Computed values

Q: What does AM05 give for half-Heusler ErPdSb?
A: The lattice parameter a is 6.460 angstrom.
Experimentally, it has a = 6.472 Å (single crystal, single-crystal X-ray diffraction).

Task: estimate the HISS result for BaIn2O4 in P21/c (on the r2SCAN structure).
Answer: theoretical smallest direct band-gap energy E_g,dir 3.55 eV
As measured, it has a band gap of 2.8 eV (monoclinic, powder, diffuse reflectance).

Task: estimate the PBE+D3 result for IrMnSn in F-43m (remark: in its own antiferromagnetic order).
Answer: net magnetic moment μ 0.0 μB per atom

Task: estimate the optB86b-vdW result for β-pyrochlore CsO6Os2.
Answer: longitudinal sound speed 5.78 km/s, transverse acoustic velocity 3.36 km/s and Θ_D 452 K
Experiment gives CsO6Os2 (Fd-3m) a Debye temperature of 232 K (β-pyrochlore).

Q: What does optB88-vdW give for Cr2Se4Zn in Fd-3m?
A: The E_form is -0.6 eV per atom.

Task: estimate the optB88-vdW result for Mn3Sn in P63/mmc.
Answer: atomic volume 14 A^3/atom
In the lab, it shows a volume of 15.77 Å³/atom (diffraction).

Task: estimate the SCAN result for Cs2Hg6S7 in P42nm.
Answer: atomic volume 28 A^3/atom
In the lab, it shows a volume of 27.62 Å³/atom (215 K, diffraction).

Task: estimate the r²SCAN+rVV10 result for L12 Pd3Y in Pm-3m.
Answer: lattice parameter a 4.076 angstrom
In the lab, Pd3Y (Pm-3m) shows a = 4.073 Å (diffraction).

Task: estimate the SCAN result for A15 IrTi3.
Answer: net magnetic moment μ 0.1 μB per atom

Task: estimate the HSEsol result for monoclinic zinc tungstate.
Answer: E_form -2.0 eV per atom
In the lab, it shows a formation enthalpy of -1273.8 kJ/mol (monoclinic, 298 K).

Q: What does GGA-PBEsol give for kagome Fe3Sn2?
A: The longitudinal sound speed is 4.86 km/s, the transverse acoustic velocity is 2.73 km/s and the Θ_D is 362 K.

Q: What does revPBE give for orthorhombic potassium cyanide in Pmmn?
A: The isotropic shear modulus is 4.33 GPa, the effective isotropic Young modulus Y is 11.6 GPa and the isotropic transverse contraction ratio is 0.338.

Q: What does revTPSS give for o-silicon phosphide?
A: The theoretical electronic band gap is 1.7 eV.
Experimentally, it has a band gap of 1.71 eV.

Task: estimate the r²SCAN+D4 result for Ag2PdO2 in Immm.
Answer: atomic volume 13 A^3/atom
When it is measured, the volume is 13.56 Å³/atom (diffraction).

Task: estimate the PBE0 result for beta-potassium sulfate.
Answer: theoretical electronic band gap 7.9 eV

Task: estimate the PBE0 result for rutile iron(II) fluoride in P42/mnm.
Answer: local spin moment on Fe 3.45 μ_B
As measured, it has an ordered moment of 4.05 μB (for Fe, at a low temperature).

Q: What does optB88-vdW give for NaNO2 in Imm2 (remark: without LO-TO splitting)?
A: The maximum zone-center phonon frequency (no LO-TO splitting) is 1297 cm^-1.
In experiments on it, the highest zone-centre phonon is 1320 cm⁻¹ (ferroelectric, 298 K, nu1 internal mode, A1; only TO frequencies listed).

Task: estimate the GGA-PBE result for Ba3O15Sr2Ti5 in C2/m.
Answer: theoretical smallest direct band-gap energy E_g,dir 1.91 eV
Experimentally, Ba0.6Sr0.4TiO3 (alloy, Pm-3m) has a smallest direct gap of 3.55 eV (film, optical transmission).

Task: estimate the revPBE result for gallium arsenide (GaAs).
Answer: C33 94.2 GPa, C44 49.4 GPa and C66 49.4 GPa
Experimentally, it has a C44 of 59.2 GPa (cubic, single crystal).

Task: estimate the DD-r²SCANH with spin-orbit coupling result for CsO8Te3Y in R-3 (r2SCAN-optimized structure).
Answer: theoretical electronic band gap 5.6 eV

Q: What does r²SCAN+rVV10 give for rhombohedral antimony?
A: The longitudinal sound speed is 3.45 km/s, the transverse acoustic velocity is 2.09 km/s and the Θ_D is 208 K.
As measured, it has a longitudinal speed of sound of 3.4 km/s, a transverse speed of sound of 1800 m/s, or 1.8 km/s (295 K) and a Debye temperature of 200 K (calorimetric, heat capacity Debye fit).

Task: estimate the r²SCAN+rVV10 result for CdCl2-type nickel iodide.
Answer: lattice parameter a 3.928 angstrom and length of lattice vector c 19.697 angstrom
Experiment gives NiI2 (R-3m) a = 3.922, c = 19.808 Å (rhombohedral R-3m layered, 300 K, hexagonal setting, neutron diffraction).

Task: estimate the vdW-DF3-opt2 result for half-Heusler ZrNiSn in F-43m.
Answer: atomic volume 19 A^3/atom
Experimentally, it has a volume of 18.91 Å³/atom (diffraction).

Q: What does GGA-PBEsol give for PbO-type iron telluride?
A: The lattice parameter a is 3.584 angstrom and the length of lattice vector c is 6.374 angstrom.
Experiment gives it a = 3.821, c = 6.269 Å (tetragonal).